Calculations on a (100) slab of SrFeRhAs₂ [#119] (t_film = 7.9 Å) with HSE06 yield an average DOS within approximately ±0.2 eV of the Fermi level of 0.305 states/eV per atom, a degree of spin polarisation around EF of 48.05 % and a maximum spin magnetic moment on a single atom of 3.041 μB.
With rMS-RPBEl, we obtain for CaLaPdAu [F-43m] a theoretical E_gap of 0.0 eV.
Calculations on a sheet of PVS4 [C2/m] (2 layers) with rVV10 yield an avg. NN distance rNN of 2.136 Å, a thickness d from the bottommost to the topmost atom of 10.06 Å and an avg. interlayer spacing of 6.291 Å.
With HSE06, we obtain for the (001) surface of TiSnS4 [P21/c] (6.1 Å film) (remark: doubtful: the cells may differ in a second way, such as a distortion that only some of them made, so their differences needn't come from the stated change) a theoretical E_gap of 1.8 eV.
Calculations on neutral V_{Cd} (site 2 of 2) in Cd₂HgSe₃ [#146] (cell size N_atoms = 24) with HSE06 (remark: doubtful) yield a theoretical largest energy gap near the Fermi level of 0.849 eV, a total magnetic moment per cell of 0.250 μB and a maximum spin magnetic moment on a single atom of 0.035 μB.
With HSE06, we obtain for a (100) slab of baddeleyite-type TaNO (t_film = 4.9 Å) a theoretical min. direct gap of 2.295 eV. As measured, bulk TaNO (P21/c) has a smallest direct gap of 2.67 eV (powder, optical).
With HISS, we obtain for the (11-20) surface of AlBiS2 [R-3m] (10.5 Å film) a theoretical E_gap of 0.7 eV.
With r2SCAN, we obtain for neutral V_{Sb} (5-fold site) in Sr₂Rh₄BiSb₃ [#21] (cell size N_atoms = 30) an average outward movement of the atoms coordinating the defect site of 0.232 Å and a maximum change in position of a host atom of 0.263 Å.
With LDA, we obtain for ScSbSe3 [R3m] a formation energy from the elements of -1.0 eV atom⁻¹.
With optB88-vdW, we obtain for Ag_{Ir} in SrIr₂Ge₂ [#139] (1-in-10 replacement) an average DOS within approximately ±0.4 eV of the Fermi level of 0.387 states/eV per atom.
With LDA, we obtain for a (010) slab of Sn₅HgSe₆ [#12] (t_film = 6.3 Å) (remark: doubtful: it includes the strain energy of another functional's geometry) a surface formation energy of 0.7 J/m2.
Calculations on In_{Pd} in L11 PdAg [#166] (1-in-16 replacement) with PET-MAD-S 1.6 (machine-learned potential) yield an energy of substitution of -1.3 eV.
Calculations on a (001) slab of Ta₂Ru [#139] (t_film = 14.5 Å) with PBEsol yield a work function of 4.3 eV.
With vdW-DF2, we obtain for neutral Pt_{Mg} (10-fold site) in Mg₄YPt₅ [#123] (cell size N_atoms = 40) an average DOS within approximately ±0.4 eV of the Fermi level of 0.341 states/eV per atom.
Calculations on neutral V_{Se} (site 1 of 3) in ordered CdS₀.₅Se₀.₅ [#25] (32-atom cell, chemical potentials of the pure elements) with PET-OMat-S (machine-learned potential) yield a defect formation enthalpy ΔHf of 2.5 eV.
With SevenNet-l3i5 (machine-learned potential), we obtain for Co_{Ni} in VNi₂Al [#225] (1-in-16 replacement) an energy of substitution of 0.0 eV.